Computed values

formula & symmetry & case & method & remark & result & experimental value \\
\hline
ZnGeCSe & I212121 & - & GGA-PBEsol & - & lattice constant a 4.922 Å; lattice constant b 5.104 Å; lattice constant c 10.61 Å & - \\
MoWO6 & P4/mmm & Nb substituting for W, 1 in 4 & GGA-PBE & - & lattice constant a 5.420 Å; lattice constant c 3.837 Å; mean distance from the doped site to its 6 nearest neighbours 1.968 Å; change in volume per atom 1.248 % & - \\
B1 rubidium chloride & - & - & GGA-PBEsol & - & lattice constant a 6.544 Å; density 2.866 g/cm³; mean distance to the nearest neighbour 3.272 Å; shortest distance between two atoms 3.272 Å & a = 6.55 Å, density 2.8 g/cm³ (halite type) \\
InGa3AlAs5 & Imm2 & - & GGA-PBEsol & - & lattice constant a 4.067 Å; lattice constant b 4.067 Å; lattice constant c 28.76 Å; density 5.065 g/cm³; mean distance to the nearest neighbour 2.476 Å; shortest distance between two atoms 2.458 Å & - \\
Al3NP2 & P3m1 & - & r²SCAN & - & lattice constant a 3.610 Å; lattice constant c 8.957 Å & - \\
FeRu & P4/mmm & - & GGA-PBEsol & doubtful & lattice constant a 2.570 Å; lattice constant c 3.547 Å; density 11.13 g/cm³; mean distance to the nearest neighbour 2.539 Å; shortest distance between two atoms 2.539 Å & - \\
ScCu2InO4 & C2/m & - & GGA-PBEsol & - & lattice constant a 11.59 Å; lattice constant b 3.256 Å; lattice constant c 5.670 Å; density 5.521 g/cm³; mean distance to the nearest neighbour 1.901 Å; β of the conventional cell 99.56 ° & - \\
ScTiCo4 & F-43m & - & GGA-PBE & - & lattice constant a 6.769 Å & - \\
RbTlO & P4/nmm & O-site Cl (Cl(O)), 1 in 8 & GGA-PBEsol & - & lattice constant a 5.097 Å; lattice constant c 7.244 Å; mean distance from the doped site to its nearest neighbour 2.710 Å; change in volume per atom 1.479 % & - \\
Fe2CoPt & Pmm2 & Pt-site Ag (Ag(Pt)) (next to 3 Co, 8 Fe and 3 Pt), 1 in 6 & GGA-PBE & - & lattice constant a 2.799 Å; lattice constant b 5.731 Å; lattice constant c 9.582 Å; mean distance from the doped site to its 14 nearest neighbours 2.766 Å; change in volume per atom 0.476 % & - \\
Au3AgIn & P3m1 & In-site Zn (Zn(In)), 1 in 6 & GGA-PBE & - & lattice constant a 4.586 Å; lattice constant c 5.717 Å; mean distance from the doped site to its 11 nearest neighbours 3.037 Å; change in volume per atom -0.977 % & - \\
ScHF2 & P4/mmm & - & GGA-PBEsol & - & lattice constant a 3.998 Å; lattice constant c 3.862 Å & - \\
LiAgGa2S4 & Fmm2 & - & GGA-PBEsol & - & lattice constant a 7.462 Å; lattice constant b 7.464 Å; lattice constant c 11.77 Å; density 3.874 g/cm³; mean distance to the nearest neighbour 2.345 Å; mean distance from Ag to its 4 nearest neighbours 2.490 Å & - \\
K2NiF4 & I4/mmm & Cr substituting for Ni, 1 in 4 & GGA-PBE & - & lattice constant a 4.127 Å; lattice constant c 13.14 Å; mean distance from the doped site to its 6 nearest neighbours 1.969 Å; change in volume per atom 2.316 % & - \\
CuAl4 & Immm & - & GGA-PBEsol & - & lattice constant a 2.767 Å; lattice constant b 3.874 Å; lattice constant c 14.04 Å & - \\
ordered Mg0.5Cd0.5O & P-4m2 & Mg-site Al (Al(Mg)), 1 in 8 & GGA-PBEsol & - & lattice constant a 3.358 Å; lattice constant c 4.908 Å; mean distance from the doped site to its 4 nearest neighbours 1.803 Å; change in volume per atom -0.650 % & - \\
CdZn2O3 & Cm & Zn-site Mn (Mn(Zn)) (site 4 of 4), 12.5% Mn & r²SCAN & - & lattice constant a 12.33 Å; lattice constant b 3.353 Å; lattice constant c 7.998 Å; mean distance from the doped site to its 4 nearest neighbours 2.024 Å; change in volume per atom 0.910 % & - \\
villiaumite (sodium fluoride) & - & Na-site Li (Li(Na)), 1 in 16 & GGA-PBEsol & - & lattice constant a 4.614 Å; mean distance from the doped site to its 6 nearest neighbours 2.198 Å; change in volume per atom -2.060 % & - \\
TiPN3 & Amm2 & N-site C (C(N)) (next to 1 P), 1 in 18 & GGA-PBE & - & lattice constant a 2.842 Å; lattice constant b 5.352 Å; lattice constant c 8.645 Å; mean distance from the doped site to its nearest neighbour 1.709 Å; change in volume per atom 1.120 % & - \\
Bi3Sb3SeTe8 & P1 & As substituting for Bi (site 3 of 3), 1 in 6 & PBE+D3(BJ) & - & lattice constant a 4.276 Å; lattice constant b 10.34 Å; lattice constant c 11.28 Å; mean distance from the doped site to its 6 nearest neighbours 2.986 Å; change in volume per atom -1.360 % & - \\
Co3Cu & P-6m2 & - & GGA-PBE & - & lattice constant a 2.500 Å; lattice constant c 8.232 Å & - \\
dinickel boride & I4/mcm & - & r²SCAN & - & lattice constant a 4.927 Å; lattice constant c 4.214 Å; density 8.323 g/cm³; mean distance to the nearest neighbour 2.111 Å; shortest distance between two atoms 2.107 Å & a = 4.993, c = 4.249 Å (CuAl2 type), density 8.05 g/cm³ (tetragonal, theoretical density from lattice) \\
ordered Ge0.5Si0.5O2 & I-4 & Ge-site Ga (Ga(Ge)), 1 in 5 & GGA-PBEsol & - & lattice constant a 5.006 Å; lattice constant c 7.570 Å; mean distance from the doped site to its 4 nearest neighbours 1.820 Å; change in volume per atom 2.261 % & - \\
TaMoS4 & P-6m2 & S-site Cl (Cl(S)) (next to 3 Ta), under -1% of biaxial strain in the (0001) plane, 25% Cl & PBE+D3(BJ) & - & lattice constant a 3.194 Å; lattice constant c 12.26 Å; mean distance from the doped site to its 3 nearest neighbours 2.516 Å; change in volume per atom 1.921 % & - \\
Os & P63/mmc & - & GGA-PBE & - & lattice constant a 2.753 Å; lattice constant c 4.348 Å; density 22.13 g/cm³; mean distance to the nearest neighbour 2.693 Å; shortest distance between two atoms 2.693 Å & a = 2.735, c = 4.318 Å (hcp), density 22.5 g/cm³ (hcp, 293 K) \\
Co2AlBi & P21 & - & GGA-PBE & - & lattice constant a 4.902 Å; lattice constant b 4.964 Å; lattice constant c 4.987 Å; density 9.684 g/cm³; mean distance to the nearest neighbour 2.482 Å; β of the conventional cell 90.85 ° & - \\
Ce2O2Te & I4/mmm & - & GGA-PBE & - & lattice constant a 4.050 Å; lattice constant c 12.87 Å; density 6.923 g/cm³; mean distance to the nearest neighbour 2.584 Å; shortest distance between two atoms 2.354 Å & a = 4.082, c = 12.947 Å (diffraction) \\
Sr6GaN5 & P63/mcm & - & r²SCAN & - & lattice constant a 6.671 Å; lattice constant c 12.99 Å & a = 6.667, c = 13 Å (173 K, diffraction) \\
ordered W0.5Mo0.5Si2 & - & (010) thin film, about 8 Å thick ({001} on the underlying tetragonal axes) & GGA-PBEsol & - & lattice constant a 4.524 Å; lattice constant b 4.526 Å; mean distance to the nearest neighbour 2.524 Å; height between the outermost atoms 6.306 Å & - \\
ordered PbSe0.75S0.25 & Pm-3m & Pb-site In (In(Pb)) (next to 6 Se), 1 in 16 & GGA-PBEsol & - & lattice constant a 6.031 Å; mean distance from the doped site to its 6 nearest neighbours 2.944 Å; change in volume per atom -0.886 % & - \\
cubic Laves phase LaRu2 & - & - & GGA-PBE & - & lattice constant a 7.713 Å & a = 7.702 Å (experimental value quoted from Compton and Matthias) \\
TiTaSi4 & Amm2 & - & GGA-PBEsol & - & lattice constant a 3.575 Å; lattice constant b 3.529 Å; lattice constant c 13.56 Å; density 6.622 g/cm³; mean distance to the nearest neighbour 2.503 Å; shortest distance between two atoms 2.411 Å & - \\